Calculated properties

Task: estimate the PBE result for a (11-20)-oriented trigonal CdSSeZn surface in P3m1 (6.2 Å thick).
Answer: ionization potential 5.98 eV

Q: What does mBJ give for orthorhombic Be6CdO8Zn in Imm2?
A: The hole mass (harmonic mean over directions) is 1.775 m_e.

Q: What does HSE06 give for tetragonal MnNaSb in P4/nmm?
A: The calculated widest gap near the Fermi level is 1.281 eV, the calculated gap between filled and empty levels is 1.281 eV and the largest spin moment on one atom is 4.219 μB.
In the lab, MnNaSb (P4/nmm) shows an ordered moment of 4.08 μB (for Mn, at 24 K, by neutron diffraction).

Task: estimate the LDA result for a Cd-for-Zn substitution in tetragonal Th2Zn in I4/mcm (dopant: Cd, 25%).
Answer: density of states within about 0.4 eV of the Fermi level 1.171 states/eV per atom

Q: What does PBEsol give for trigonal Co2Cu2Ni in P3m1?
A: The lattice constant a is 2.473 Å and the lattice constant c is 20.30 Å.

Task: estimate the PBEsol result for the (010) surface of InAlP2 in Pmc21 (20.8 Å film).
Answer: electron affinity 3.99 eV

Task: estimate the PBE result for a Zr-for-La substitution (6-fold site) in rhombohedral La4O12Ti3 in R-3 (1 in every 8 substituted).
Answer: lattice constant a 5.565 Å, lattice constant c 26.32 Å, mean distance from the doped site to its 6 nearest neighbours 2.155 Å and change in volume per atom -1.355 %

Q: What does PBEsol give for a (001)-oriented orthorhombic GeNi surface in Pnma (8.6 Å thick)?
A: The surface energy is 1.69 J/m².

Task: estimate the LAK result for a neutral Ta vacancy in rhombohedral AlTa in R-3m (32-atom host supercell).
Answer: density of states within about 0.4 eV of the Fermi level 0.577 states/eV per atom

Q: What does PBE give for the (100) surface of PdNi in C2/m (17.4 Å film)?
A: The work function is 5.03 eV.

Q: What does PBEsol give for a Zn-for-Li substitution in rhombohedral HLi in R-3m (1-in-27 doping, with -2.4% equibiaxial strain parallel to (111)) (remark: doubtful)?
A: The lattice constant c is 6.962 Å.

Q: What does r2SCAN give for the (001) surface of NaH in Fm-3m (7.2 Å film)?
A: The electron affinity is 0.60 eV.

Task: estimate the PBEsol result for monoclinic HgIn2Se4 in C2.
Answer: calculated band gap 0.51 eV
In experiments on HgIn2Se4 (I-4), the band gap is 1.58 eV (experimental column of Table 2).

Task: estimate the PBEsol result for a (11-20)-oriented trigonal CNbV surface in P3m1 (6.0 Å thick).
Answer: density of states within about 0.2 eV of the Fermi level 0.959 states/eV per atom

Task: estimate the LDA result for the (111) surface of Au in Fm-3m (14.2 Å film).
Answer: density of states within about 0.2 eV of the Fermi level 0.298 states/eV per atom

Q: What does PBE give for a (110)-oriented tetragonal ordered Hf0.5Zr0.5N surface in P4/mmm (9.1 Å thick)?
A: The work function is 2.14 eV.

Q: What does PBEsol+D3 give for a two-dimensional structure of hexagonal GaS in P63mc (3-layer stack)?
A: The ionization potential is 5.69 eV.
Measurements on GaS (P63/mmc) find an ionisation energy of 6.5 eV (ultraviolet photoemission in ultrahigh vacuum).

Q: What does PBEsol give for a two-dimensional structure of Te2W?
A: The lattice constant a is 3.487 Å, the mean distance to the nearest neighbour is 2.708 Å, the height between the outermost atoms is 3.622 Å and the mean distance from W to its 6 nearest neighbours is 2.708 Å.

Task: estimate the PBE+D3 result for 1H-CaAlSi in P-6m2 (remark: doubtful: it includes the strain energy of another functional's geometry).
Answer: energy of formation -0.41 eV per atom

Task: estimate the PBEsol+D3(BJ) result for rhombohedral Al2AsGa2Sb3 in R3m.
Answer: calculated widest gap near the Fermi level 0.314 eV and calculated gap between filled and empty levels 0.314 eV

Task: estimate the r2SCAN result for a Se-for-As substitution (site 2 of 2) in monoclinic As4BiGa5 in Cm (1 in every 12 substituted) (remark: doubtful: it includes the strain energy of another functional's geometry).
Answer: substitution energy 0.42 eV

Q: What does PET-MAD-S 1.6 (machine-learned potential) give for a (100)-oriented tetragonal Ga2LiSc2 surface in P4/mbm (10.3 Å thick)?
A: The surface energy is 1.45 J/m².

Q: What does LDA give for a (110)-oriented tetragonal AlGaN3Sc surface in I4mm (6.5 Å thick) (remark: doubtful: it includes the strain energy of another functional's geometry)?
A: The surface energy is 1.25 J/m².

Q: What does PBE give for a Ga-for-Zn substitution in orthorhombic Mg2S3TeZn2 in Amm2 (1 in every 8 substituted)?
A: The lattice constant a is 4.084 Å, the lattice constant b is 8.198 Å, the lattice constant c is 11.59 Å, the mean distance from the doped site to its 4 nearest neighbours is 2.587 Å and the change in volume per atom is 1.197 %.